Simulation summary

ScAg2InO4 (space group P-3m1), (10-10) surface, 14.0 Å film by DFT-r2SCAN => E_surf 0.84 J m⁻²
cubic Mg2Si (space group Fm-3m, no. 225), Cl_Si, 1-in-16 replacement by DFT-HSE06 (remark: doubtful) => calculated largest energy gap near the Fermi level 0.366 eV [experimental value: undoped Mg2Si (antifluorite, Fm-3m): band gap = 0.77 eV (0 K)]
tetragonal Ti2Si (space group I4/mcm, no. 140) by DFT-PBEsol => cell volume per atom 15.1 Å3/atom
rhombohedral Sc3HfPd4 (space group R-3m, no. 166), (11-20) surface, 6.9 Å thick film by DFT-PBEsol => DOS within ~0.2 eV of E_F 0.681 states/eV per atom
RbTlBr3 (space group R-3), neutral Tl vacancy (site 2 of 2), 40-atom cell by DFT-PBEsol (remark: doubtful: the result may have an error that comes from the set-up or the analysis) => calculated largest energy gap near the Fermi level 0.442 eV
rhombohedral KNaSn2Cl6 (space group R3, no. 146) by AM05 => calculated largest energy gap near the Fermi level 2.567 eV, calculated gap between the highest occupied and lowest unoccupied levels 2.567 eV
YbZnPb (space group P63mc), (10-10) surface, 8.1 Å film by DFT (LDA) (remark: doubtful: it includes the strain energy of another functional's geometry) => E_surf 1.24 J m⁻²
orthorhombic Nb3N (space group Pnma, no. 62) by DFT-PBEsol => cell volume per atom 14.8 Å3/atom
monoclinic Ga2AlN3 (space group Cc, no. 9), Mn_Al, 1-in-6 replacement by WC => total spin moment per cell 4 μB, highest spin magnetic moment among all atomic sites 3.583 μB
tetragonal Sc3Au2Cu (space group P4/mmm, no. 123), (101) surface, 6.3 Å thick film by MACE-MPA-0 (machine-learned potential) => E_surf 1.30 J m⁻²
TiPd, (010) slab, around 11 Å in thickness, indices relative to the ordered structure's axes, outermost Pd exchanged for Au by HISS => work function 4.62 eV
orthorhombic BaH2TeO2F4 (space group Pmn21, no. 31), (100) surface, 16.4 Å thick film by DFT-r2SCAN => calculated E_g 5.38 eV [experimental value: bulk BaH2TeO2F4 (Pmn21): optical gap = 5.9 eV]
monoclinic La2HfO5 (space group C2/c, no. 15), Hf_i (q = 0), 48-atom supercell, referenced to the pure elements by vdW-DF-cx (remark: doubtful: it includes the strain energy of another functional's geometry) => defect formation energy 3.81 eV
rhombohedral AlBN2 (space group R3m, no. 160), (11-20) surface, 5.7 Å thick film by DFT-PBEsol => calculated E_g 2.64 eV
Rh2P2SeS (space group P21) by DFT-HSE06 => crystallographic density D_x 6.778 g/cm³, nearest-neighbor distance averaged over all atoms 2.249 Å, cell length a 5.703 Å, unit cell dimension b 5.705 Å, c 5.705 Å, cell angle beta (conventional cell) 90.58 °
Ta2MoVS8 (space group Pmm2), neutral H interstitial, 24-atom cell by PBEsol+DMFT => largest paramagnetic-state d-shell local moment at long times 0.554 μB, largest instantaneous d-shell moment m_inst 1.857 μB